Computed values

rVV10 run on C24H16S2 in P21, at 1 GPa finished: theoretical min. direct gap = 1.654 eV
HSE12 run on Se in P-1, at 1 GPa finished: theoretical min. direct gap = 2.020 eV, optical transition energy (median) = 4.175 eV [expt.: Se (P3221) at ambient pressure: smallest direct gap 1.95 eV (at an unstated temperature)]
GGA-PBEsol run on RuNi6Cu5 in Immm finished: net magnetization = 0.2 μB per atom
SevenNet-l3i5 (machine-learned potential) run on Ca2PdAu3In2 in P3m1 finished: mean atomic volume = 23 A^3/atom
rVV10 run on C7H7Cl2CuN7 in P-1, at 3 GPa (remark: without LO-TO splitting) finished: highest-frequency Γ mode without LO–TO splitting = 3140 1/cm
r²SCAN run on Sr4CaSnS6 in C2/m finished: optical transition energy (median) = 5.582 eV
r²SCAN run on In2GaAl5N8 in Cm (remark: without LO-TO splitting) finished: highest-frequency Γ mode without LO–TO splitting = 811 1/cm
N12-SX run on BN in Fmm2, +1.5% shear strain between [100] and [010] finished: harmonic average of the effective mass of holes over crystal directions = 0.903 m_0